Computed values

## orthorhombic CdZnSnO4 (cadmium zinc tin oxide) (Pmc21), nitrogen replacing oxygen (site 1 of 4), 12.5% N-doped
DFT-PBE results
remark: doubtful
largest local spin magnetic moment μ_spin: 0.657 μB

## rhombohedral TiAl3O6 (titanium aluminum oxide) (R3)
DFT-PBEsol results
largest local spin magnetic moment μ_spin: 0.860 μB

## MgSiN2 (P3m1), neutral Si vacancy, 36-atom cell
DFT-PBEsol results
remark: doubtful
largest local spin magnetic moment μ_spin: 1.115 μB

## CdCl2-type cobalt(II) chloride (R-3m), ultrathin sheet, 3L
LDA+U results
largest local spin magnetic moment μ_spin: 2.539 μB

## Mn3O4 (I41/amd)
PBE+U results
largest local spin magnetic moment μ_spin: 4.481 μB
measured: ordered moment = 4.2 μB (give or take 0.1, for Mn²⁺ on the tetrahedral site, the largest, at 10 K, by neutron diffraction, on a powder of the natural mineral)

## orthorhombic CsNbWO6 (cesium niobium tungsten oxide) (Imma), neutral vacancy on the oxygen sublattice (next to 2 Nb), supercell of 36 atoms
vdW-DF-cx results
largest local spin magnetic moment μ_spin: 0.363 μB

## orthorhombic potassium tetrafluoronickelate (K2NiF4) (Fmmm)
DFT-PBEsol results
largest local spin magnetic moment μ_spin: 1.572 μB
measured: K2NiF4 (K2NiF4 type, I4/mmm): ordered moment = 2 μB (for Ni)

## orthorhombic VNbO4 (vanadium niobium oxide) (Imm2)
DFT-HSE06 results
largest local spin magnetic moment μ_spin: 1.357 μB

## trigonal WTiCN (P3m1)
DFT-HSE06 results
largest local spin magnetic moment μ_spin: 0.791 μB

## Mn4Al11 (P-1)
DFT-PBEsol results
largest local spin magnetic moment μ_spin: 0.661 μB

## NiAs-type chromium monotelluride (P63/mmc)
DFT-HSE06 results
largest local spin magnetic moment μ_spin: 3.866 μB
measured: ordered moment = 2.45 μB (NiAs type, for Cr)

## rhombohedral NGO (NdGaO3) (R-3c)
r²SCAN+rVV10 results
largest local spin magnetic moment μ_spin: 2.675 μB
measured: NdGaO3 (Pnma): ordered moment = 1.1 μB (for Nd, roughly, below about 1 K, by neutron diffraction, on a powder)

## cubic VLi6Br2Cl6 (Fm-3m)
rSCAN results
largest local spin magnetic moment μ_spin: 2.646 μB

## trigonal Ba2CoCuO6 (barium cobalt copper oxide) (P-3m1)
DFT (LDA) results
largest local spin magnetic moment μ_spin: 0.645 μB

## tetragonal cobalt tantalate (CoTa2O6) (P42/mnm)
DFT-HSE06 results
largest local spin magnetic moment μ_spin: 2.728 μB

## monoclinic LiCo2O4 (lithium cobalt oxide) (P2/m)
DFT-HSE06 results
largest local spin magnetic moment μ_spin: 1.068 μB

## CdH2O2, N substituting for O in a sheet, 1 in 14
DFT (LDA) results
largest local spin magnetic moment μ_spin: 0.682 μB

## NiPS3 (C2/m)
DFT-r2SCAN results
remark: not the ground state
largest local spin magnetic moment μ_spin: 1.402 μB
measured: ordered moment = 1.05 μB (monoclinic layered honeycomb, for Ni, quoted from earlier experiment)

## rhombohedral copper chromium disulfide (CuCrS2) (R3m), (11-20) facet, film thickness 3.5 Å
DFT-PBEsol results
largest local spin magnetic moment μ_spin: 2.535 μB

## L11 CuNi (11-20), film thickness 3.7 Å
DFT-PBEsol results
remark: doubtful
largest local spin magnetic moment μ_spin: 0.586 μB

## rhombohedral lanthanum chromium oxide
DFT (LDA) results
largest local spin magnetic moment μ_spin: 2.694 μB
measured: LaCrO3 (Pnma): ordered moment = 2.49 μB (powder, for Cr, neutron diffraction)

## tetragonal Hf5Co4Ni intermetallic (P4/mmm)
MS2 results
remark: doubtful
largest local spin magnetic moment μ_spin: 1.394 μB

## tetragonal YPaO4 (yttrium protactinium oxide) (I41/amd), neutral lithium interstitial, supercell of 24 atoms
r²SCAN+rVV10 results
largest local spin magnetic moment μ_spin: 0.273 μB

## rutile-type manganese difluoride
AM05 results
largest local spin magnetic moment μ_spin: 4.121 μB
measured: ordered moment = 5 μB (rutile, for Mn)

## spinel magnesium ferrite
DFT-r2SCAN results
remark: not the ground state
largest local spin magnetic moment μ_spin: 4.148 μB
measured: ordered moment = 2.48 μB (spinel, for Fe, Fe3+ on octahedral B site, 14 mol% Mg on A sites, neutron diffraction)

## CrNbO4 (I-4m2), (100) surface, 3.9 Å film
DFT-PBEsol results
largest local spin magnetic moment μ_spin: 2.687 μB

## monoclinic GaAlFeMnF10 (Cm)
DFT-PBEsol results
largest local spin magnetic moment μ_spin: 4.648 μB
mixing enthalpy with respect to C2/m MnFeGa2F10 and C2/m MnFeAl2F10: -0.874 meV per atom

## monoclinic CdMnSe2 (cadmium manganese selenide) (C2/m)
DFT-PBEsol results
largest local spin magnetic moment μ_spin: 4.140 μB

## CrB (Cmcm), (001) surface, 11.6 Å film
DFT-PBEsol results
remark: doubtful: differences from other cells or methods may come from unequal k-meshes, smearings or other settings
largest local spin magnetic moment μ_spin: 1.062 μB

## orthorhombic manganese chloride (MnCl2) (Ccce)
PW91 results
largest local spin magnetic moment μ_spin: 4.365 μB

## orthorhombic TiVO4 (titanium vanadium oxide) (Pmn21)
DFT-r2SCAN results
largest local spin magnetic moment μ_spin: 0.756 μB

## cubic BaEu3O4 (barium europium oxide) (Pm-3m)
DFT-HSE06 results
largest local spin magnetic moment μ_spin: 6.799 μB